Compound & Space group & System & experiment & Theory & Volume [Å3/atom] \\
\hline
Sr3KSbTe5 & R3m & nonmagnetic calculation & - & r2SCAN+rVV10 & 37 \\
NaTaO2 (sodium tantalum oxide) & P-6m2 & - & - & r2SCAN+rVV10 & 11 \\
HgGaBSe4 & I-4 & - & - & r2SCAN+rVV10 & 23 \\
Ba2PtGe3 (barium platinum germanide) & Imm2 & - & - & r2SCAN & 27 \\
TiGe2TeF6 & P1 & nonmagnetic calculation & - & r2SCAN+D4 & 19 \\
Ba8Br12O7 & Cm & - & - & r2SCAN+rVV10 & 29 \\
TbTe & Fm-3m & - & volume = 28.51 Å³/atom (diffraction) & r2SCAN & 29 \\
PaO(IO4) & Pna21 & - & - & PBEsol & 13 \\
YbTh intermetallic & P4/mmm & - & - & r2SCAN+rVV10 & 31 \\
KGeF3 & R3c & - & - & PBEsol & 19 \\
Re3Zr3Si2B & P-62m & - & - & PBEsol & 15 \\
NiPtInSb (nickel platinum indium antimonide) & P3m1 & - & - & r2SCAN & 19 \\